Simulation summary

KNaCu₂TeSe (space group P3̄m1) / DFT (r2SCAN) / unit-cell edge length a: 4.290 angstrom / c: 18.09 angstrom / density: 4.556 g/cm³ / ⟨dNN⟩: 2.754 angstrom / shortest Te–neighbor distance in the first coordination shell: 2.478 angstrom / distance from tellurium to the furthest atom in its first coordination sphere: 2.478 angstrom
Au5AgSb (space group P4/mmm), -4.5% biaxial strain in the (100) plane, other dimensions held / DFT (PBEsol) / density of electronic states g(E) within roughly 0.2 eV on either side of the Fermi level: 0.398 states/eV per atom / elastic strain energy: 73.59 meV per atom / average in-plane stress (tensile positive): -15.29 GPa
ZnSiPSb (space group Cc) / TASK / electron band mass: 0.34 mₑ
Hf4CoCu3 (space group Pmm2) / PET-OMat-S (machine-learned potential) / formation energy per atom: -0.2 eV/atom
Cu₃Pt₃NiSn (space group Amm2) / SevenNet-l3i5 (machine-learned potential) (remark: without LO-TO splitting) / ω_max(Γ): 222 cm⁻¹
Y2MnS4 (space group Fd-3m), +1% uniaxial strain along [001] / DFT (PBEsol) / uniaxial stress (tension positive): 0.547 GPa
Fe3Ru5 (space group P2/m) / DFT (PBEsol) / density of electronic states g(E) within roughly 0.4 eV on either side of the Fermi level: 1.201 states/eV per atom / maximum site-projected spin moment: 1.713 μB
TaMoCo₃Cu (space group R3m) / DFT (PBEsol) / density of electronic states g(E) within roughly 0.2 eV on either side of the Fermi level: 1.424 states/eV per atom / spin polarization P close to the Fermi level: 2.95 % / maximum site-projected spin moment: 0.154 μB
SrCrF4 (space group I4/mcm), no spin / DFT (r2SCAN) / average volume per atom: 14 Å3/atom; vs observed: SrCrF4 (I4/mcm): volume = 14.64 Å³/atom (diffraction)
Pb₂Cd₃SeTe₄ (space group I4mm) / DFT (r2SCAN) / average volume per atom: 30 Å3/atom
Ti2SiWC4 (space group P3m1) / DFT (PBEsol) / average volume per atom: 12 Å3/atom
ScHfRuIn (space group P4mm) / PET-MAD-S 1.6 (machine-learned potential) (remark: doubtful: it relaxed to a cell whose proportions differ from the given one's by over 8%) / lowest Γ-point phonon frequency excluding acoustic modes (imaginary reported as negative): 78.77 cm⁻¹